With PBE0@PBE, we obtain for rutile GeO2 a computed band gap of 4.18 eV. As measured, it has an optical gap of 5.35 eV (rutile, direct-allowed transition).
With r²SCAN, we obtain for Ni3Tl2SeS (R3m) a volume of 17.8 Å³/atom.
With PET-OMAD-S (machine-learned potential), we obtain for CuAu-ordered CuInS2 ((001) biaxial strain, ε = +0.8%) a volume of 20.9 Å³/atom. In experiments on unstrained CuInS2 (I-42d), the volume is 21.22 Å³/atom (diffraction).
Calculations on AgFeS2 (P6_3/mmc) with GGA-PBEsol yield an energy of formation of -0.32 eV/atom.
Calculations on PdNSe2F6 (Cmmm) with SOGGA (remark: doubtful: it includes the strain energy of another functional's geometry) yield an energy of formation of -0.80 eV/atom.
Calculations on MnFe2PtPd2 (P2/m) with AM05 (remark: not the ground state; doubtful: it includes the strain energy of another functional's geometry) yield an energy of formation of -0.08 eV/atom.
Calculations on MnPd10 (C2/m) with GGA-PBEsol yield a density of states within about 0.4 eV of the Fermi level of 1.421 states/eV per atom, a spin polarisation near the Fermi level of 9.75 % and a largest spin moment on one atom of 3.791 μB.
With GLLB-SC, we obtain for I2Br (C2) ([100] axis strained uniaxially by +0.5%) a mean electron mass of 0.82 m_e.